{"compound": "rhombohedral Zr5O8", "space_group": "#166", "method": "r2SCAN", "D_calc [g/cm³]": 5.588, "⟨dNN⟩ [angstrom]": 2.152, "unit-cell edge length a [angstrom]": 6.516, "lattice parameter c [angstrom]": 14.16, "avg. 1NN shell distance (O site) [angstrom]": 2.189}
{"compound": "trigonal RuIr", "space_group": "#164", "method": "SCAN", "avg. Fermi velocity vF [10⁵ m/s]": 5.635}
{"compound": "hexagonal PdCoNi2Ge2", "space_group": "#187", "method": "PET-OMat-S (machine-learned potential)", "volume [Å^3/atom]": 13}
{"compound": "tetragonal C12H36Br2P4Tc", "space_group": "#121", "system": "under an applied pressure of 2 GPa", "method": "PBEsol+DMFT", "max. long-lived d moment (PM state) [Bohr magnetons]": 0.920, "maximum instantaneous local moment of a d shell [Bohr magnetons]": 1.592}
{"compound": "triclinic HfZr2CrC4", "space_group": "#1", "system": "ordered P1 structure", "method": "PBEsol", "calculated energy band gap [eV]": 0.0}
{"compound": "PdNi7Ge4", "space_group": "P-3m1", "method": "HSE06", "remark": "doubtful: it includes the strain energy of another functional's geometry", "E_f [eV atom⁻¹]": -0.3}
{"compound": "monoclinic CoCl3 (cobalt(III) chloride)", "space_group": "#12", "method": "GW (G0W0 from HSE06)", "photon energy at which the absorption coefficient reaches 10 μm⁻¹ [eV]": 4.686, "589 nm reflectivity [%]": 13.31, "real refractive index (589 nm)": 2.149, "extinction coefficient at 589 nm": 0.000, "real refractive index (193 nm)": 2.309, "extinction coefficient at 193 nm": 1.600}
{"compound": "Mo", "space_group": "P6/mmm", "method": "SCAN", "volume [Å^3/atom]": 16, "experiment": "Mo (Im-3m): volume = 15.58 Å³/atom (diffraction)"}
{"compound": "tetragonal In2SnS", "space_group": "#122", "system": "(001)-plane biaxial strain: +4.5%", "method": "MACE-MPA-0+D3(BJ) (machine-learned potential)", "volume [Å^3/atom]": 31}
{"compound": "BN", "space_group": "P-6m2", "method": "r²SCAN+rVV10", "volume [Å^3/atom]": 9, "experiment": "BN (F-43m): volume = 5.91 Å³/atom (diffraction)"}
{"compound": "trigonal FeSb2O6", "space_group": "#163", "method": "r2SCAN", "remark": "doubtful", "relative energy taking the P-31m atomic ordering with 67% unlike-species pairs as zero [meV/atom]": -7.328}
{"compound": "orthorhombic CoRuAg14", "space_group": "#65", "method": "HSE06", "calculated energy band gap [eV]": 0.0}
{"compound": "trigonal TaNbInB", "space_group": "#164", "method": "r2SCAN", "volume [Å^3/atom]": 16}
{"compound": "cubic Cu3AsS4", "space_group": "#215", "system": "(111)-plane biaxial strain: -1%", "method": "PET-MAD-S 1.6 (machine-learned potential)", "energy difference ΔE with respect to the unstrained lattice [meV/atom]": 1.571, "half-trace of the in-plane stress tensor (compression negative) [GPa]": -1.464}
{"compound": "B1 zinc oxide", "method": "LDA", "Poisson's ratio (Voigt–Reuss–Hill average)": 0.316, "polycrystalline longitudinal elastic wave velocity vl [km/s]": 6.885, "polycrystalline transverse sound velocity [km/s]": 3.574, "Debye characteristic temperature from elastic data [K]": 564.8, "experiment": "ZnO (P63mc): Debye temperature = 416 K; ZnO (hexagonal, P63mc): Poisson's ratio = 0.358 (293 K, polycrystal average from single-crystal data); ZnO (hexagonal, point group 6mm, P63mc): longitudinal speed of sound = 6400 m/s (single crystal, extensional mode); ZnO (wurtzite, P63mc): transverse speed of sound = 2.833 km/s (single crystal, 293 K, Hill average from single-crystal constants, ultrasonic pulse)"}
{"compound": "cubic CuVO3", "space_group": "#204", "method": "r2SCAN", "real refractive index (589 nm)": 1.473, "real refractive index (193 nm)": 1.575}